Computed values

PBE run on MgGe2ZnO4 [#65] finished: cell volume per atom = 12.0 A^3/atom
MACE-MPA-0+D3(BJ) (machine-learned potential) run on SnSiO4 [I41/amd] finished: cell volume per atom = 10.8 A^3/atom
rVV10 run on PtSe2O5 [C2/c] finished: cell volume per atom = 14.9 A^3/atom
PBEsol run on Co4HfZrGe4 [Cmmm] finished: cell volume per atom = 14.2 A^3/atom
PBE run on NbZrBa2O6 [#123] finished: cell volume per atom = 14.6 A^3/atom
optB88-vdW run on cubic gallium nitride finished: cell volume per atom = 11.9 A^3/atom [experiment: GaN (P63mc): volume 11.52 Å³/atom (diffraction)]
PBEsol run on SrAs [P-62m] finished: cell volume per atom = 30.0 A^3/atom
PBEsol run on WC-type NbN [P-6m2] finished: cell volume per atom = 10.6 A^3/atom [experiment: volume 10.44 Å³/atom (diffraction)]
PBE run on Cs2SnI4Cl2 [I4/mmm] finished: cell volume per atom = 44.7 A^3/atom
PBE run on Co3Mn3As2P [#174] finished: cell volume per atom = 12.4 A^3/atom
PBE run on NbMo [Cmmm] finished: cell volume per atom = 16.9 A^3/atom
PBEsol run on Li4Na3RbO4 [#6] finished: cell volume per atom = 12.3 A^3/atom
PET-OMAD-S (machine-learned potential) run on monoclinic dicopper tin trisulfide finished: cell volume per atom = 19.5 A^3/atom [experiment: volume 20.11 Å³/atom (diffraction)]
SevenNet-l3i5 (machine-learned potential) run on AlInSc3N5 [#44] finished: cell volume per atom = 11.3 A^3/atom
PBEsol run on B2 ruthenium aluminide finished: cell volume per atom = 13.2 A^3/atom [experiment: volume 13.39 Å³/atom (diffraction)]
PET-OMAD-S (machine-learned potential) run on Al5GaInPAs6 [#8] finished: cell volume per atom = 23.2 A^3/atom